{"compound": "Cd3S2Se", "space_group": "I-4m2", "method": "MACE-MPA-0 (machine-learned potential)", "mean atomic volume [Å^3/atom]": 27.5}
{"compound": "ferroelectric LiNbO3", "space_group": "R3c", "experiment": "volume 10.55 Å³/atom (diffraction)", "method": "DFT-PBE", "mean atomic volume [Å^3/atom]": 10.9}
{"compound": "SnZr3C4", "space_group": "P-43m, cubic", "method": "DFT-PBE", "mean atomic volume [Å^3/atom]": 16.6}
{"compound": "Sb2Se2Te", "space_group": "C2/m", "experiment": "Sb2Se2Te (R3m): volume 28.79 Å³/atom (diffraction)", "method": "DFT (LDA)", "mean atomic volume [Å^3/atom]": 27.3}
{"compound": "tetragonal diplatinum silicide", "experiment": "volume 15.49 Å³/atom (diffraction)", "method": "optB86b-vdW", "mean atomic volume [Å^3/atom]": 15.6}
{"compound": "SnNbS2Se2", "space_group": "P2/m, monoclinic", "method": "DFT (LDA)", "mean atomic volume [Å^3/atom]": 22.2}
{"compound": "WSSe", "space_group": "Imm2", "method": "PET-MAD-S 1.6+D3(BJ) (machine-learned potential)", "mean atomic volume [Å^3/atom]": 19.4}
{"compound": "Ga2ScYN4", "space_group": "C2/m, monoclinic", "method": "DFT-PBEsol", "mean atomic volume [Å^3/atom]": 11.0}
{"compound": "InBi2Sb3Te9", "space_group": "Cm, monoclinic", "method": "PBE+D3(BJ)", "mean atomic volume [Å^3/atom]": 32.0}
{"compound": "SnSi3Ge4", "space_group": "Amm2, orthorhombic", "method": "DFT (LDA)", "mean atomic volume [Å^3/atom]": 22.7}
{"compound": "PbBi3K2", "space_group": "R-3m, rhombohedral", "method": "DFT-PBEsol", "mean atomic volume [Å^3/atom]": 34.9}
{"compound": "SnCs2Br2I4", "space_group": "Imm2, orthorhombic", "method": "MACE-MPA-0 (machine-learned potential)", "mean atomic volume [Å^3/atom]": 46.0}
{"compound": "WMoTe4", "space_group": "Cm", "method": "rVV10", "mean atomic volume [Å^3/atom]": 26.7}
{"compound": "PbGe2Si9C12", "space_group": "P3m1, trigonal", "method": "GFN1-xTB (tight binding)", "mean atomic volume [Å^3/atom]": 11.8}
{"compound": "TaNb", "space_group": "Cmmm, orthorhombic", "method": "DFT-PBEsol", "mean atomic volume [Å^3/atom]": 17.6}
{"compound": "KSbO3", "space_group": "R-3", "experiment": "volume 15.11 Å³/atom (diffraction)", "method": "MACE-MPA-0 (machine-learned potential)", "mean atomic volume [Å^3/atom]": 16.0}